Formula, Symmetry, System, Method, Remark, Result, experiment
zirconium tin sulfide (ZrSnS4), "P2/m, no. 10", "two-dimensional (2D) nanosheet, 2 layers", r2SCAN, -, electron affinity 6.35 eV, -
indium gallium sulfide (InGaS2), "R3m, no. 160", "two-dimensional (2D) nanosheet, 2 layers", LDA, -, cleavage energy 0.16 J/m2, -
Cd2HgSeTe2, P3m1, -, PET-OMat-S+D3(BJ) (machine-learned potential), -, bulk modulus 41 GPa, -
intermetallic PtAu, "P4/mmm, no. 123", -, optB88-vdW, doubtful, density of states within about 0.4 eV of the Fermi level 0.840 states/eV per atom, -
PtPdGeSi, "Pm, no. 6", "neutral Si vacancy defect (Vac_Si) (next to 2 Pd and 4 Pt), 32-atom cell, from the pure elements", LDA, -, formation energy 1.53 eV, -
HfNF, "Pmn2_1, no. 31", "(100) surface, 6.6 Å film", PBE, -, computed smallest direct gap 2.160 eV, -
magnesium cadmium telluride (MgCdTe2), "P3m1, no. 156", "(11-20) surface, 9.2 Å film", PET-OMat-S (machine-learned potential), -, surface energy 0.21 J/m2, -
ε-dititanium nitride, "P4_2/mnm, no. 136", -, PBE, -, volume 12.4 Å³/atom, volume = 12.37 Å³/atom (diffraction)